Computed values

| Formula | Symmetry | System | Method | Remark | Result | observed |
|---|---|---|---|---|---|---|
| Hf3Co2Si3 | Cmcm | +1% biaxial strain in the (001) plane | DFT-PBE | - | calculated band gap 0.00 eV | - |
| PtGe3Se3Te | P4/mmm | -1% uniaxial strain along [110] | DFT-r2SCAN | - | energy relative to the unstrained cell 0.552 meV/atom; uniaxial stress, positive in tension -0.776 GPa | - |
| Nb3CN2 | P-3m1 | - | MACE-MPA-0 (machine-learned potential) | without LO-TO splitting | highest zone-center phonon frequency 583 cm⁻¹ | - |
| In3GaTe3Se | Immm | +2.4% uniaxial strain along [100] | DFT-r2SCAN | - | volume 28.3 Å³ per atom | - |
| Ba3SnTi2O9 | Cmm2 | - | SevenNet-0+D3(BJ) (machine-learned potential) | - | volume 13.6 Å³ per atom | - |
| Li5MnF8 | Cmmm | - | DFT-r2SCAN | - | net magnetic moment 0.29 μB per atom | - |
| TiCrNi2C2 | P-62m | - | DFT-PBE | - | lattice constant a 7.764 Å; lattice constant c 3.232 Å | - |
| zinc-blende InSb | F-43m | at 8 GPa | DFT-PBE | - | volume 31.5 Å³ per atom | InSb (F-43m) at ambient pressure: volume 33.85 Å³/atom (diffraction) |
| corundum-type indium sulfide | - | - | PET-OMat-S (machine-learned potential) | - | volume 22.9 Å³ per atom | volume 21.83 Å³/atom (diffraction) |
| ordered GeS0.25Se0.75 | Pmm2 | - | optB88-vdW | - | volume 23.5 Å³ per atom | - |
| VSnS2Se2 | P3m1 | -1.6% biaxial strain in the (0001) plane | r2SCAN+D3(BJ) | - | net magnetic moment 0.17 μB per atom | - |
| HfNbC2 | R-3m | - | DFT-PBEsol | - | volume 11.5 Å³ per atom | - |